Crystal, Symmetry, Case, Theory, Remark, Result, measured
Ni2CuIn, "P4/mmm, no. 123", -, PET-OMat-S (machine-learned potential), -, elastic modulus C44 87.66 GPa; Voigt-Reuss-Hill Poisson ratio ν_VRH 0.308; longitudinal acoustic velocity (polycrystalline average) 4.932 km/s; polycrystalline transverse sound velocity 2.595 km/s; θ_D from the mean sound velocity 364.7 K, -
Ru2FeAl, "Fm-3m, no. 225", -, PBEsol, not the ground state; without LO-TO splitting, maximum zone-center phonon frequency (no LO-TO splitting) 348 1/cm, -
Mo7Ni3, "C2/m, no. 12", -, PBEsol, -, crystal density 10.20 g/cm3; mean NN distance 2.603 Å; unit cell dimension a 13.64 Å; unit-cell edge length b 3.864 Å; cell length c 5.349 Å; conventional unit-cell parameter β 101.7 °, -
MnN, "I4/mmm, no. 139", +2% biaxial strain in the (001) plane, TM, -, "near-Fermi-level density of states (DOS, window half-width ≈ 0.4 eV) 0.376 states/eV per atom; largest local spin magnetic moment μ_spin 3.314 Bohr magnetons; E_strained − E_unstrained 7.870 meV atom⁻¹; average in-plane stress (tensile positive) 7.247 GPa", "unstrained MnN (θ, tetragonally distorted rocksalt, I4/mmm): ordered moment = 3.3 μB (for Mn, 298 K, neutron powder diffraction)"
TaMo4Ni, "P3m1, no. 156", -, PBEsol, -, formation energy from the elements 0.35 eV per atom, -
Ta2O5, C2/m, at 12 GPa, HSE06, -, calculated band gap E_g 3.62 eV, Ta2O5 (phase not stated) at ambient pressure: band gap = 4.2 eV (300 K)
AuCl3, "P2_1/c, no. 14", +3% biaxial strain in the (001) plane, LDA, -, effective mass of electrons 1.86 m₀, -
Pb2ZnSn3S6, "C2/m, no. 12", -, PBEsol, doubtful: the gap is so narrow that the bands may be inverted, hole effective mass (harmonic mean over directions) 0.335 m₀, -
Ag5Al3, C2/m, -, PET-OMat-S (machine-learned potential), -, formation energy from the elements -0.07 eV per atom, -
Cu7Tl, "Fm-3m, no. 225", -, GFN1-xTB (tight binding), -, longitudinal acoustic velocity (polycrystalline average) 3.051 km/s; polycrystalline transverse sound velocity 1.308 km/s; θ_D from the mean sound velocity 175.8 K, -
RuSn8, "P-62m, no. 189", -, PET-OMat-S (machine-learned potential), -, formation energy from the elements -0.03 eV per atom, -
TiNi3, "Pmmn, no. 59", -, HSE06, -, bulk modulus B_0 208 GPa, -
BaZnO2, P3121, -, PET-MAD-S 1.6 (machine-learned potential), -, volume per atom 16.8 Å^3/atom, volume = 16.84 Å³/atom (diffraction)
ordered HgSnSe0.5Te1.5, "C2/m, no. 12", on the lattice of Pb2Sn2SeTe3, SCAN, -, calculated band gap E_g 0.00 eV, -
Ga6PAs5, C2, +1% uniaxial strain along [100], DD-RSH-CAM, -, calculated band gap E_g 1.49 eV, -
ordered ScW0.5Mo0.5, "P4mm, no. 99", -, MACE-MPA-0 (machine-learned potential), -, arithmetic mean of the Voigt and Reuss shear moduli 50.97 GPa; Hill Young's modulus E_H 129.0 GPa; elastic modulus C11 227.0 GPa; elastic modulus C12 38.28 GPa; elastic modulus C13 57.89 GPa; elastic modulus C33 106.2 GPa, -